Within r2SCAN+rVV10, Pb3S2Te [I4/mmm, tetragonal] (-1.5% uniaxial strain parallel to [001]) is found to have an average volume per atom of 28.7 Å^3/atom.

Within PBE, Sn2CuAu [Pnnm, orthorhombic] (+1% uniaxial strain parallel to [010]) is found to have a density of states N(E) averaged over approximately EF ± 0.2 eV of 0.340 states/eV per atom, an E(ε) − E(0) of 0.251 meV/atom and an axial stress under uniaxial loading (tensile positive) of 0.403 GPa.

Within r2SCAN+rVV10, SnHfSSe3 [P3m1, trigonal] is found to have an electron effective mass m* of 0.41 m0.

tetragonal HfO2 (-0.8% uniaxial strain parallel to [100]) was studied in vdW-DF2, where its theoretical energy gap equals 4.49 eV. Experiment gives unstrained HfO2 (monoclinic, P21/c) a band gap of 5.7 eV.

VS2 [P63/mmc] was studied in PBE+D3(BJ), where its total magnetic moment per atom equals 0.23 μB per atom.

ZrCdO2Se [P4/mmm, tetragonal] was studied in PBE, where its density of states N(E) averaged over approximately EF ± 0.2 eV equals 0.226 states/eV per atom.

AlSiGeTaO8 [I-4m2, tetragonal] ((001)-plane biaxial strain: -0.5%) was studied in r2SCAN, where its E(ε) − E(0) equals 0.845 meV/atom and its mean in-plane stress σ∥ (positive = tensile) equals -2.335 GPa.

Within PET-MAD-S 1.6 (machine-learned potential), mullite-type Al4Bi2O9 ((001)-plane biaxial strain: -1%) is found to have an average volume per atom of 11.7 Å^3/atom. Measurements on unstrained Al4Bi2O9 (Pbam) find a volume of 11.91 Å³/atom (300 K, diffraction).